Calculations on an atomically thin sheet of trigonal SnB₂O₃F₂ (No. 157) (2L) with HSE06 yield a computed E_g of 0.2 eV. Experimentally, bulk SnB2O3F2 (P31m) has a band gap of 5.1 eV (powder, UV-vis reflectance).

Calculations on cubic Co-Pt-Al compound CoPt₃Al₄ (No. 229) with LDA yield a near-Fermi-level density of states (DOS, window half-width ≈ 0.4 eV) of 0.505 states/eV per atom, a spin polarisation near the Fermi level of -15.45 % and a maximum spin magnetic moment on a single atom of 0.602 μB.

Calculations on Ag substituting for Ta in TaIrSi (Pnma) (1 in 8) with LDA yield a near-Fermi-level density of states (DOS, window half-width ≈ 0.4 eV) of 0.419 states/eV per atom.

Calculations on a neutral Nb monovacancy (v_Nb) in cubic Nb-V-In compound NbV₄In (No. 216) (supercell of 24 atoms) with SCAN+rVV10 yield a near-Fermi-level density of states (DOS, window half-width ≈ 0.4 eV) of 1.067 states/eV per atom.

Calculations on a (11-20)-cut slab of La₃ZnN (lanthanum zinc nitride) (roughly 11 angstroms thick, using the ordered phase's crystallographic axes, outermost lanthanum atoms replaced by lutetium) with HISS yield a work function Φ of 2.6 eV.

With DD-RSH-CAM, we obtain for a neutral Pd-on-Hg antisite (PdHg) in monoclinic Rb₂PdHg₂Cl₈ (rubidium palladium mercury chloride) (No. 12) (supercell of 26 atoms) a computed widest DOS gap near the Fermi level E_F of 5.699 eV and a computed E_LUMO − E_HOMO of 5.699 eV.

Calculations on an atomically thin sheet of monoclinic Ta₂CrS₅Se (No. 8) (1 layer thick) with HISS yield a magnetic moment per atom of 0.2 μ_B/atom.

With GGA-PBEsol, we obtain for a neutral In vacancy (9-fold site) in NaInSb (P1) (36-atom cell, from the pure elements) (remark: doubtful) a formation energy E_f of 1.0 eV.

With r²SCAN, we obtain for the (110) surface plane of tetragonal Sn₂HgS₃ (tin mercury sulfide) (No. 139) (11.5 Å thick) a valence band maximum below the vacuum level of 4.5 eV.

Calculations on Ti-site Zr (ZrTi) in hexagonal Ti₃Se₄ (titanium selenide) (No. 176) (1-in-12 replacement) with r2SCAN+SOC (remark: doubtful: it includes the strain energy of another functional's geometry) yield a substitution energy of -0.3 eV.

With HISS, we obtain for rhombohedral Mg-Zr-Cu compound Mg₃ZrCu₄ (No. 166) a near-Fermi-level density of states (DOS, window half-width ≈ 0.2 eV) of 0.331 states/eV per atom.

Calculations on the (010) surface plane of monoclinic Ga₄Se₃Te₃ (No. 8) (6.1 Å thick) with HSE06 yield a computed direct band gap of 2.234 eV.

Calculations on monoclinic BaLaAuTe₃ (barium lanthanum gold telluride) (No. 11) with HSE06 yield a computed widest DOS gap near the Fermi level E_F of 0.974 eV and a computed E_LUMO − E_HOMO of 0.974 eV.

With TM, we obtain for a neutral Bi monovacancy (VBi) in cubic Pt-Pd-Au-Bi compound PtPdAuBi (No. 216) (pure-element reservoirs, 32-atom supercell) (remark: doubtful: it includes the strain energy of another functional's geometry) a formation energy E_f of 1.7 eV.

With r²SCAN, we obtain for a (10-10)-cut slab of Mg-Cu compound Mg₅Cu (film thickness ca. 9 Å, Miller–Bravais indices {11-20} in the hexagonal parent, In substitution at the outermost Mg positions) a near-Fermi-level density of states (DOS, window half-width ≈ 0.2 eV) of 0.396 states/eV per atom.

With HISS, we obtain for the (100) surface of HfGeO4 (P-421m) (4.6 Å film) an EA of 4.2 eV.

With HSE06, we obtain for a neutral Se vacancy (site 1 of 3) in SrAg2SiSSe3 (P1) (32-atom cell, from the pure elements) a formation energy E_f of 2.0 eV.

With r2SCAN+rVV10, we obtain for Al-site Pb (PbAl) in chalcopyrite silver aluminum selenide (1-in-10 replacement) a substitution energy of 2.4 eV.

Calculations on rhombohedral BaMoO₃ (barium molybdenum oxide) (No. 166) with AM05 yield a near-Fermi-level density of states (DOS, window half-width ≈ 0.4 eV) of 0.417 states/eV per atom, a spin polarisation near the Fermi level of 28.43 % and a maximum spin magnetic moment on a single atom of 0.819 μB.

With GGA-PBEsol, we obtain for the (11-20) surface plane of trigonal Rh₃Zn₂Sb (rhodium zinc antimonide) (No. 164) (6.5 Å thick) a work function Φ of 4.8 eV.

Calculations on triclinic Ir-Rh-Sn compound Ir₂RhSn₄ (No. 1) with BEEF-vdW yield a near-Fermi-level density of states (DOS, window half-width ≈ 0.4 eV) of 0.544 states/eV per atom.

Calculations on tetragonal Cs₃Au₂Br (cesium gold bromide) (No. 123) with PET-OMat-S (machine-learned potential) yield a B_0 of 11 GPa.

Calculations on the (010) surface plane of monoclinic Cu₃O₂F₂ (No. 14) (6.0 Å thick) with HSE06 yield a valence band maximum below the vacuum level of 7.0 eV.

With HSE06, we obtain for the (001) surface plane of monoclinic BaAs₂P (No. 12) (9.0 Å thick) an EA of 2.0 eV.